Compound	Symmetry	Theory	Computed electronic band gap [eV]	experiment
BaSrBi3	Pnna	r²SCAN+rVV10	0.00	-
ThNCl	#129	HSE	3.54	band gap = 3.79 eV (UV-vis diffuse reflectance)
Mg4Ti5SnO16	#8	DD-r²SCANH with spin-orbit coupling	5.30	-
NaBaAlH6	#14	HSE	3.94	-
ordered Pt3Cd0.5Zn1.5	#11	r²SCAN	0.00	-
Mg7Cd8SnSe8S8	#8	HSEsol	1.97	-
Ag3CuS2	I41/a	HSE	1.94	Ag3CuS2 (tetragonal, I41/amd): band gap = 1.05 eV (298 K, direct, approximate value)
NaGe3P3	#26	r²SCAN	1.39	optical gap = 2.06 eV (at an unstated temperature, by diffuse reflectance)
Ti2SiB	#194	r²SCAN	0.00	-
CaMg7Zn16As16	#12	B3LYP	0.99	-
Ba7AlTa16O48	#1	GGA-PBEsol	0.48	-
Li3In(PO4)2	#12	HSE	5.59	-